{"compound": "Cd3SeTe2", "space_group": "P3m1", "method": "PET-OMAD-S+D3(BJ) (machine-learned potential)", "average volume per atom [Å3/atom]": 31.0}
{"compound": "HfTiZr2S8", "space_group": "C2/m", "method": "PBE", "average volume per atom [Å3/atom]": 22.8}
{"compound": "MnCoPdPt", "space_group": "Pmm2", "method": "PBE", "remark": "not the ground state", "average volume per atom [Å3/atom]": 14.1}
{"compound": "Ti3Cu2Ru", "space_group": "Pmmn", "method": "LDA", "average volume per atom [Å3/atom]": 13.6}
{"compound": "TaSbI", "space_group": "P-6m2", "method": "r²SCAN+D3(BJ)", "average volume per atom [Å3/atom]": 26.3}
{"compound": "rock-salt niobium monocarbide", "system": "-1.6% biaxial strain in the (001) plane", "method": "PET-OMat-S (machine-learned potential)", "average volume per atom [Å3/atom]": 11.2, "measured": "unstrained NbC (Fm-3m): volume = 11.16 Å³/atom (diffraction)"}
{"compound": "pyrophanite (manganese(II) titanate)", "space_group": "R-3", "method": "rigid-ion Morse (force field)", "average volume per atom [Å3/atom]": 11.2, "measured": "volume = 10.89 Å³/atom (diffraction)"}
{"compound": "Ba4Ti3O10", "space_group": "Cmce", "system": "+1.2% uniaxial strain along [010]", "method": "PBEsol", "average volume per atom [Å3/atom]": 13.7}
{"compound": "HgZnTe2", "space_group": "P3m1", "method": "PBE", "average volume per atom [Å3/atom]": 32.9}
{"compound": "Ge13Si3", "space_group": "Cm", "system": "-1% uniaxial strain along [010]", "method": "PET-OMAD-S (machine-learned potential)", "average volume per atom [Å3/atom]": 22.0}
{"compound": "AlB7N8", "space_group": "Imm2", "method": "PET-OMat-S+D3(BJ) (machine-learned potential)", "average volume per atom [Å3/atom]": 9.3}
{"compound": "ZrGeO4 (zirconium germanate)", "space_group": "I-4m2", "system": "at 6 GPa", "method": "PBEsol", "average volume per atom [Å3/atom]": 12.0, "measured": "ZrGeO4 (I41/a) at ambient pressure: volume = 10.41 Å³/atom (diffraction)"}